{"compound": "Cs2PbHgBr6", "space_group": "P4/mmm", "method": "WC", "calculated VBM–CBM gap [eV]": 0.00}
{"compound": "AgNbO3", "space_group": "R3c", "method": "RPBE", "calculated VBM–CBM gap [eV]": 2.11, "experiment": "AgNbO3 (Pbcm): band gap = 2.8 eV (polycrystal, UV-vis absorption)"}
{"compound": "TaNbP2", "space_group": "Pmm2", "method": "rev-vdW-DF2", "calculated VBM–CBM gap [eV]": 0.00}
{"compound": "LaAu", "space_group": "Cmcm", "system": "+0.5% isotropic strain within the (001) plane", "method": "DFT-PBEsol", "calculated VBM–CBM gap [eV]": 0.00}
{"compound": "Li2Sr", "space_group": "Fd-3m", "method": "vdW-DF-cx", "calculated VBM–CBM gap [eV]": 0.00}
{"compound": "Zr2TiN3", "space_group": "Immm", "method": "optB88-vdW", "calculated VBM–CBM gap [eV]": 0.00}
{"compound": "MgZnSi4O10", "space_group": "Amm2", "method": "DFT-r2SCAN", "calculated VBM–CBM gap [eV]": 4.68}
{"compound": "SnSiO4", "space_group": "Pc", "system": "+1.5% isotropic strain within the (001) plane", "method": "DFT-PBEsol", "calculated VBM–CBM gap [eV]": 3.11}